Simulation summary

Compound; Space group; System; expt.; Theory; Remark; Result
Fe2WO6; Pbcn; -; volume = 10.59 Å³/atom (diffraction); r²SCAN; -; atomic volume 10 Å³/atom
orthorhombic Sn2 Ta1 (001) surface; Fddd, #70; -; -; LDA; -; work function φ 4.5 eV
tetragonal Pr3 Si2; P4/mbm, #127; -; -; r²SCAN; -; enthalpy of formation -0.7 eV atom⁻¹
cubic Hg1 Zr3; Pm-3n, #223; -; volume = 21.48 Å³/atom (diffraction); r2SCAN+rVV10; -; atomic volume 22 Å³/atom
cubic I6 Li1 Rb2 Y1; Fm-3m, #225; -; -; r²SCAN; -; clamped-ion permittivity ε_∞ computed with the r2SCAN functional 3.48
orthorhombic Be1 Ge1 N2; Pmc21, #26; -; -; r²SCAN; -; net spin moment 0.0 Bohr magnetons per atom
monoclinic La1 Sb3 Te6; P21/m, #11; neutral missing Sb atom (v_Sb); -; r2SCAN+rVV10; -; M_tot(with vacancy) − M_tot(pristine) 0.00 Bohr magnetons
orthorhombic calcium metaniobate; Pbcn, #60; -; -; r²SCAN; -; "electron polaron level below the CBM 1.49 eV; self-trapping energy E_ST for electrons 0.59 eV; self-trapping energy E_ST of an electron polaron on a metal or metalloid atom 0.59 eV"
monoclinic N4 O3 S4; P21/c, #14; -; -; HSE; -; calculated minimum direct band gap 2.77 eV
monoclinic Mg5 O6 Zn1; C2/m, #12; -; -; r²SCAN; -; "crystallographic density D_x 4.18 g/cc; E_compound − E_competing phases 15 meV per atom; energy of cohesion 4.99 eV atom⁻¹"
orthorhombic As1 Bi1 Ca2 O6; Cmc21, #36; -; -; r2SCANh; -; enthalpy of formation -2.3 eV atom⁻¹
tetragonal Ga2 O6 Sr3; I4/mmm, #139; -; -; r²SCAN; -; effective mass of electrons 0.41 mₑ
orthorhombic Cr1 Ni2 S4 (110) surface; Imma, #74; slab: large; -; r²SCAN; -; r²SCAN adsorption energy of F 0.002 eV
monoclinic O6 Sb1 Ta1 Ti1; Cc, #9; -; -; r2SCAN+U; -; B_0 121 GPa
monoclinic Nb3 S3 Ta6 Te2; P21/m, #11; -; -; r²SCAN; -; net spin moment 0.0 Bohr magnetons per atom
tetragonal Ca1 Ni4 P3; P4/mmm, #123; -; -; r²SCAN; -; atomic volume 13 Å³/atom
tetragonal Mg2 Se4 Si1; I-4, #82; -; -; r²SCAN; -; "crystallographic density D_x 3.64 g/cc; E_compound − E_competing phases 61 meV per atom; energy of cohesion 3.63 eV atom⁻¹"
tetragonal Cu1 Hf1; P4/nmm, #129; nonmagnetic calculation; -; r2SCAN+rVV10; -; enthalpy of formation -0.2 eV atom⁻¹
tetragonal B1 Sb1 Si2; I-42d, #122; -; -; the study of doping limits (r2SCAN, against HSE06's band edges); -; "n-type doping limit (E_CBM − E_F) -0.08 eV; E_F − E_V at the p-type doping limit 0.22 eV; larger of the n-type and p-type doping limits 0.22 eV"
orthorhombic Ag1 Cs2 S4 Ta1; Fddd, #70; -; -; r2SCAN+rVV10; -; "crystallographic density D_x 4.46 g/cc; E_compound − E_competing phases -13 meV per atom; energy of cohesion 4.43 eV atom⁻¹"
tetragonal ordered Cd0.5Zn0.5Se; P-4m2, #115; -; Cd0.5Zn0.5Se (alloy, F-43m): band gap = 2.1 eV (experimental value quoted from Adachi's 2009 compilation); HSE; -; "calculated minimum direct band gap 1.80 eV; calculated band gap including spin-orbit coupling 1.66 eV"
hexagonal Be3 O4 Sr1; P-62c, #190; -; -; HSE; -; "hole Fermi surface complexity factor (HSE06) 1.5; minimum effective mass of holes over all directions at the HSE06 level 1.07 mₑ; largest principal hole effective mass (HSE06) 3.12 mₑ; min[E_VB1(k) − E_VB2(k)] for the top two valence bands near the VBM (HSE06) 0.02 eV; assured hole Fermi surface complexity factor (HSE06) 1.5; assured HSE06 hole DOS effective mass 2.43 mₑ"
orthorhombic Ba1 Se4 Tm2; Pnma, #62; -; -; HSE; 4f levels left out; calculated energy gap 2.1 eV
Ta2B; I4/mcm; (101) surface; -; r²SCAN; -; E_surf 3.4 J/m2
tetragonal magnesium germanium arsenide; I-42d, #122; start: r²SCAN; -; GW (G0W0 from r2SCAN); -; calculated energy gap 1.7 eV
monoclinic Ag5 Sn2; C2/c, #15; -; -; RPBE; +0.78 eV on another face; difference in adsorption energy (O minus OH) calculated with the RPBE functional 0.43 eV
orthorhombic Ag1 Mg2 Sr1 (010) surface; Cmcm, #63; -; -; RPBE; -; "E_ads(H) from RPBE -0.378 eV; RPBE adsorption energy of CO -0.51 eV; difference in adsorption energy (H minus CO) calculated with the RPBE functional 0.13 eV"
monoclinic B1 I1 N2 Sr2; P21/m, #11; -; -; PBEsol, at the ground state's structure; -; estimated energy of the trivalent cerium 5d state below the bottom of the conduction band 0.38 eV
tetragonal Be1 Cu2 Sn1 Te4 (112) surface; I-4, #82; -; -; r2SCAN+rVV10; may be polar; E_surf 0.5 J/m2
trigonal magnesium antimonide; P-3m1, #164; Ge substitutional on Sb (Ge_Sb); -; the study of a defect (r2SCAN+rVV10, against HSE06's band edges); -; E_form (mid-gap Fermi level, growth conditions favoring the defect) 0.43 eV
MgZn2-type ZrOs2; -; -; volume = 16.57 Å³/atom (diffraction); r²SCAN; -; atomic volume 17 Å³/atom
tetragonal Ge1 Sc5 Te4 (110) surface; I4/m, #87; -; -; r2SCAN+rVV10; -; E_surf 0.7 J/m2